Computed values

At the r²SCAN level, LaMg2Ni in No. 63 shows an average volume per atom of 22.3 Å³/atom. In experiments on LaMg2Ni (Cmcm), the volume is 22.75 Å³/atom (diffraction). According to r²SCAN, BaThAt6 in No. 4 has a magnetization M of 0.00 μB per atom. According to r²SCANh, La3ONSe2 in C2/m has an E_form of -2.63 eV per atom. At the PBE level, Na2CO3 in No. 2 shows an average volume per atom of 12.1 Å³/atom. Experimentally, Na2CO3 (C2/m) has a volume of 11.56 Å³/atom (295 K, diffraction). At the r²SCAN level, ScZnAl in P4122 shows a ratio of the DOS at EF to the average DOS on the fuller side of 1.52 and an average electronic DOS on the fuller side of EF of 0.53 per eV per atom. According to optB86b-vdW, SrPbAu4S4 in No. 5 has a magnetization M of 0.00 μB per atom. At the r²SCAN level, cubic BaCeO3 shows an ε∞ (r2SCAN) of 4.85. At the PBE0 level, Mg(NO3)2 in No. 205 shows a theoretical lowest direct bandgap of 6.82 eV, a calculated density of 2.25 g cm⁻³ and a formation energy ΔEcp relative to the most competing phases of -187 meV/atom. Measurements on it find a density of 2.3 g/cm³ (cubic, 298 K). According to r²SCAN, ScCuSi in No. 187 has a theoretical VBM–CBM gap of 0.00 eV. According to r²SCAN, Na5LiO3 in No. 164 has a calculated density of 2.41 g cm⁻³, a formation energy ΔEcp relative to the most competing phases of 34 meV/atom and an E_coh of 3.15 eV per atom. At the r²SCAN+U level, KTiF3 in No. 166 shows an average volume per atom of 15.0 Å³/atom. According to r²SCAN+rVV10, Cs4Fe2O5 in No. 150 has a calculated density of 5.04 g cm⁻³ and an E_coh of 4.14 eV per atom.